formula  symmetry  system  measured  theory  remark  result
MgGeN2  No. 160  -  -  LDA  -  lowest Γ-point phonon frequency excluding acoustic modes (imaginary reported as negative) 150.9 cm-1
B4Sb3P  No. 215  -  -  PBEsol+D3(BJ)  doubtful: it includes the strain energy of another functional's geometry  mixing enthalpy with respect to F-43m BP and F-43m BSb 80.80 meV/atom
antifluorite Mg2Sn  No. 225  at 1.5 GPa  Mg2Sn (Fm-3m) at ambient pressure: volume 25.73 Å³/atom (diffraction)  LAK  -  cell volume per atom 26 Å3/atom
lime (CaO)  -  -  bulk modulus 105.9 GPa (lime, adiabatic, ultrasonic)  LDA  -  incompressibility 129 GPa
BN  No. 42  -0.5% biaxial strain in the (010) plane  -  rev-vdW-DF2  -  strain energy Es 1.575 meV/atom; mean in-plane stress (negative in compression) -5.479 GPa
Al3NP2  No. 156  +0.8% biaxial strain in the (11-20) plane  -  r2SCAN  -  cell volume per atom 17 Å3/atom
dolomite-type Mg0.5Cd0.5CO3  No. 148  -  -  PET-OMAD-S (machine-learned potential)  -  shear modulus (VRH average) 47.88 GPa; Hill-averaged Young's modulus 124.9 GPa; ω_max(Γ) of the simulation cell 1404 cm-1; mixing enthalpy with respect to R-3c CdCO3 and R-3c MgCO3 -5.454 meV/atom; VRH Poisson's ratio 0.304; longitudinal wave velocity of the polycrystalline aggregate 6.413 km s⁻¹
TaMoCAs  No. 156  -  -  RPBE  -  density of states within about 0.2 eV of the Fermi energy 0.381 states/eV per atom; mean Fermi velocity ⟨vF⟩ 3.107 10⁵ m/s